Simulation summary

## CoCuSi2 (#26), (010) surface plane, 11.3 Å film
GGA-PBEsol results
⟨d_NN⟩: 2.291 Å
z_max − z_min of the slab's atomic positions: 10.02 Å
min. internuclear distance: 2.239 Å

## SbVSe4 (#187), Ti incorporated on the vanadium sublattice, under +2% of biaxial strain in the (0001) plane (on the ordered crystal's own axes), 1 in 4
rev-vdW-DF2 results
substitution energy: -1.17 eV

## CoNiTe4 (P-3m1), (10-10) surface, 13.3 Å film
MACE-MPA-0 (machine-learned potential) results
surface energy γ: 0.46 J m-2

## anatase iridium oxide (#141)
GGA-PBEsol results
mean atomic volume: 12.1 A^3/atom
measured: IrO2 (P42/mnm): volume = 10.68 Å³/atom (diffraction)

## Zr4CN3 (#221), neutral vacancy on the C sublattice, 32-atom cell
GGA-PBEsol results
mean outward relaxation of the nearest neighbours around the defect: 0.073 Å
maximum host-atom displacement Δr_max: 0.073 Å

## FeSi-type cobalt monogermanide, (001) surface plane, 7.0 Å film
GGA-PBE results
surface energy γ: 1.29 J m-2

## Pt5CdAs (#123), Si incorporated on the As sublattice, 1 in 4
WC results
remark: doubtful
density of states within about 0.4 eV of the Fermi energy: 0.478 states/eV per atom

## Ti6BGaSi (P-6)
GGA-PBE results
mean atomic volume: 15.1 A^3/atom

## Hf2SnS6 (#12), freestanding sheet, 2 layers
HSE06@PBE results
theoretical bandgap energy: 1.93 eV

## Bi4PO4Cl (#12), (010) surface plane, 7.8 Å film
GGA-PBE results
CBM depth below vacuum: 3.47 eV

## WMoTe2Se2 (#6)
LDA results
remark: doubtful: it includes the strain energy of another functional's geometry
formation enthalpy: -0.39 eV/atom

## Sr2ZrTiO6 (P4/m)
rigid-ion Morse (force field) results
remark: doubtful: the cell and its end members may not have kept one structure
enthalpy of mixing ΔH_mix from the P4/mbm end members SrTiO3 and SrZrO3: 11.00 meV atom⁻¹

## γ-stannous fluoride, (001) surface plane, 8.2 Å film
GGA-PBEsol results
ionisation energy: 5.78 eV

## Hg2Zn3S4Se (R3m), (11-20) surface, 4.0 Å film
GGA-PBEsol results
surface energy γ: 0.26 J m-2

## ε-gallium selenide, freestanding sheet, 3 layers
r2SCAN+D3(BJ) results
ionisation energy: 5.57 eV
measured: GaSe (P-6m2): ionisation energy = 5.4 eV (ultraviolet photoemission in ultrahigh vacuum)

## HgZn5Se6 (Pm), neutral Se vacancy (site 3 of 6), 24-atom cell
GGA-PBEsol results
theoretical widest gap in the density of states around E_F: 0.770 eV
theoretical occupied-unoccupied gap: 0.770 eV

## MgAuF3 (#221)
r²SCAN results
mean atomic volume: 12.1 A^3/atom

## Al2TeSe (#160), neutral vacancy on the Te sublattice, 28-atom cell
PBE+D3(BJ) results
mean outward relaxation of the nearest neighbours around the defect: -0.438 Å
maximum host-atom displacement Δr_max: 0.525 Å

## rock-salt silver chloride (#225), (001) surface plane, 11.2 Å film
GGA-PBE results
CBM depth below vacuum: 4.50 eV
measured: AgCl (Fm-3m): electron affinity = 3 eV

## ReSTe (I-4m2), neutral Re interstitial, 24-atom cell, from the pure elements
PET-OMat-S (machine-learned potential) results
E_f: 4.62 eV

## CaAu5 (F-43m)
GGA-PBE results
density of states within about 0.4 eV of the Fermi energy: 0.310 states/eV per atom

## TaMoS2Se2 (#156), neutral vacancy on the Ta sublattice, 24-atom cell
LDA results
density of states within about 0.4 eV of the Fermi energy: 0.246 states/eV per atom

## ScInO3 (#148), (0001) surface plane, 14.2 Å film
RPBE results
ionisation energy: 5.95 eV

## InBPAs (#156)
GGA-PBEsol results
remark: without LO-TO splitting
top zone-centre optical mode: 693 1/cm

## RhB (rhodium monoboride) (#194), (10-10) surface plane, 8.7 Å film
GGA-PBEsol results
⟨d_NN⟩: 2.084 Å
z_max − z_min of the slab's atomic positions: 7.578 Å
min. internuclear distance: 1.965 Å

## Ga4PAs2Sb (#6), neutral vacancy on the Ga sublattice (next to 3 As and 1 Sb), under -2.4% of biaxial strain in the (001) plane (on the ordered crystal's own axes), 32-atom cell
GGA-PBE results
theoretical occupied-unoccupied gap: 0.000 eV

## B2 TiFe, (110) surface plane, 4.1 Å film
r2SCAN+rVV10 results
remark: doubtful: it includes the strain energy of another functional's geometry
surface energy γ: 3.05 J m-2

## InGaAl2N4 (#6)
GGA-PBEsol results
remark: doubtful: it includes the strain energy of another functional's geometry
formation enthalpy: -0.77 eV/atom

## La4N3H2F (#10)
GGA-PBEsol results
remark: doubtful
m_e*: 0.56 m_e

## Ge3Sn2SiN8 (Pm)
GGA-PBEsol results
mean atomic volume: 13.3 A^3/atom

## NbWAl10 (#149), neutral vacancy on the Al sublattice (site 3 of 5), 36-atom cell
GGA-PBE results
mean outward relaxation of the nearest neighbours around the defect: -0.022 Å
maximum host-atom displacement Δr_max: 0.133 Å

## Si3Ge (#115)
PET-OMat-S (machine-learned potential) results
mean atomic volume: 21.1 A^3/atom